First-principles data

formula & symmetry & method & computed band gap E$_g$ [eV] & measured \\
\hline
Ge$_7$SiAs$_8$Se$_8$ & Fdd2, orthorhombic & DFT-HSE06 & 2.3 & - \\
GeNH & P-43m, cubic & DFT-HSE06 & 2.6 & - \\
ZnNaRbTe$_2$ & C2/m, monoclinic & DD-r²SCANH with spin-orbit coupling & 3.5 & - \\
In$_2$CaSe$_4$ & R-3m, rhombohedral & DFT-HSE06 & 1.9 & - \\
tetragonal Pb(SCN)2 & P-4m2 & DFT-HSE06 & 2.4 & - \\
AgLiTe & Pnma, orthorhombic & DFT-HSE06 & 1.4 & - \\
SnBrF$_3$ & I4mm, tetragonal & DFT-HSE06 & 3.0 & - \\
BiLiS$_2$ & C2/m, monoclinic & DFT-HSE06 & 1.4 & - \\
NaBiSn2Te4 & R-3m & r²SCAN+rVV10 & 0.5 & - \\
Zn$_2$NF (zinc nitride fluoride) & I-42d, tetragonal & DFT-HSE06 & 2.4 & Zn2NF (phase not stated): band gap 2.8 eV \\
orthorhombic InZrTaN4 & Ima2 & DFT-HSE06 & 1.8 & - \\
In$_2$LiSbO$_6$ & Pmn2$_1$, orthorhombic & DFT-HSE06 & 3.6 & - \\
CrSeI & P42/mmc & DFT-HSE06 & 0.6 & - \\
Al$_3$AsSe$_3$ & Cm, monoclinic & r²SCAN+rVV10 & 1.5 & - \\
PbLi$_2$GeS$_4$ & I-42m, tetragonal & DFT-HSE06 & 3.1 & band gap 2.41 eV (tetragonal) \\
CdHf$_3$B$_4$ & P-6m2, hexagonal & DFT-r2SCAN & 0.0 & - \\
ZnBeSe$_4$C$_4$N$_4$ & P2$_1$, monoclinic & DFT-r2SCAN & 3.7 & - \\
ScKO$_2$ & P6$_3$/mmc, hexagonal & DFT-HSE06 & 5.5 & - \\
Au$_5$HgKS$_4$ & P2/m, monoclinic & DFT-HSE06 & 2.5 & - \\
Pt$_2$Li$_3$F & R-3m, rhombohedral & r²SCAN+rVV10 & 0.0 & - \\
Ca3Rh4Sn4 & I-43m & DFT-r2SCAN & 0.0 & - \\
InSbO$_3$ & R3m, rhombohedral & DFT-HSE06 & 4.2 & - \\
LaCs$_3$I$_4$Br$_2$ & P2$_1$/c, monoclinic & r²SCAN+rVV10 & 3.8 & - \\
SrLi$_2$Na$_2$P$_2$ & R-3m, rhombohedral & evGW0 & 2.4 & - \\
BiLi$_2$NaO$_4$ & Cmmm, orthorhombic & DFT-PBEsol & 1.2 & - \\
Bi$_4$O$_7$ & P2$_1$, monoclinic & DFT-HSE06 & 1.8 & Bi4O7 (P-1): band gap 1.89 eV (optical gap quoted from earlier work) \\
trigonal Hg3ScOF7 & P3m1 & GW (G0W0 from r²SCAN) & 3.5 & - \\
Pb$_2$TeI$_2$ & P-3m1, trigonal & DFT-HSE06 & 2.0 & - \\
LiZn2Al & Pmmn & DFT-r2SCAN & 0.0 & - \\
In$_2$CaP$_2$ & P6$_3$/mmc, hexagonal & r²SCAN+rVV10 & 0.8 & - \\
CaMg2GaN3 & R3m & DFT-HSE06 & 1.6 & - \\
PdO$_2$ (palladium dioxide) & Pnnm, orthorhombic & DFT-HSE06 & 1.4 & - \\